Within DFT-HSE06, Lu2Sr2BaO6 [#139] is found to have an effective mass of electrons of 1.10 m_e.

Within DFT-r2SCAN, HfLa2SrO6 [#148] is found to have an effective mass of electrons of 0.60 m_e.

Within DFT-r2SCAN, GeC [#156] (at p = 4 GPa) is found to have an effective mass of electrons of 0.45 m_e.

C4H6N2S2Sn [#59] (at p = 4 GPa) was studied in r2SCAN+rVV10+SOC, where its effective mass of electrons equals 0.83 m_e.

Within DFT (LDA), wurtzite ZnS [P63mc] (+3.6% shear strain between [1-100] and [11-20]) is found to have an effective mass of electrons of 0.17 m_e. Measurements on unstrained ZnS (P63mc) find an electron mass of 0.28 m_e (experimental value quoted from Madelung's 1992 compilation).

C9H9ClN2O2 [#2] (biaxial ε_∥ = +1.6%, (001) plane) was studied in r2SCAN+D3(BJ)-ATM, where its effective mass of electrons equals 2.71 m_e.

Within r2SCAN+D3(BJ), C28H24N2O4S4 [#2] (at p = 2 GPa) is found to have an effective mass of electrons of 1.67 m_e.

Within DFT-PBEsol, Sc2Ge2O7 [#12] (constrained to the Sc2Si2O7 lattice) is found to have an effective mass of electrons of 0.54 m_e.

Within rMGGAC, SeS [#1] (biaxial ε_∥ = +1%, (001) plane) is found to have an effective mass of electrons of 0.93 m_e.

Within DFT-r2SCAN, ReKCsBr6 [#216] (remark: not the ground state; doubtful) is found to have an effective mass of electrons of 1.50 m_e.

Within DFT-r2SCAN, Zn2SnMgO4 [#10] is found to have an effective mass of electrons of 0.45 m_e.

Within DFT-HSE06, WY6S12 [#148] (biaxially strained by -2.4% in the (0001) plane, cell otherwise fixed) is found to have an effective mass of electrons of 0.70 m_e.

Within DFT-PBEsol, Pt2Lu2O7 [#227] (biaxial ε_∥ = -2.4%, (111) plane) is found to have an effective mass of electrons of 1.14 m_e.

Lu2Si2O7 [#12] (at p = 3 GPa) was studied in DFT-PBEsol, where its effective mass of electrons equals 0.46 m_e.

SnGeSc4S8 [#160] was studied in DFT-HSE06, where its effective mass of electrons equals 0.81 m_e.

Cs3RhF6 [Fm-3m] was studied in TM (remark: doubtful), where its effective mass of electrons equals 1.56 m_e.

Within r2SCAN+D3(BJ), AlGa7Te2Se6 [#156] is found to have an effective mass of electrons of 0.44 m_e.

C6HI2N3O6 [#5] was studied in DFT (LDA) (remark: doubtful), where its effective mass of electrons equals 4.65 m_e.

Within DFT-r2SCAN, Yb2O2S [P-3m1] (at 12 GPa) is found to have an effective mass of electrons of 0.64 m_e.

Within optPBE-vdW, Sc3AgAs2Te2 [#115] (remark: doubtful) is found to have an effective mass of electrons of 1.65 m_e.

C2H6Hg2O6S2 [#15] (at p = 4.5 GPa) was studied in r2SCAN+D3(BJ), where its effective mass of electrons equals 0.68 m_e.

Within BLYP, SnCdMg4S6 [#10] (constrained to the Mg4CdZnS6 lattice) is found to have an effective mass of electrons of 0.32 m_e.

Within DFT-HSE06, TaK3SeTe3 [#160] (+1% strain along [0001], no Poisson relaxation) is found to have an effective mass of electrons of 0.97 m_e.

Na2PtC6N6 [P-31m] was studied in DFT-PBEsol, where its effective mass of electrons equals 3.02 m_e.